hexagonal InTe (P6$_{3}$/mmc, #194) by revPBE+D3(BJ) => average volume per atom 34.9 A^3/atom; vs experimental value: InTe (Fm-3m): volume = 29.22 Å³/atom (diffraction)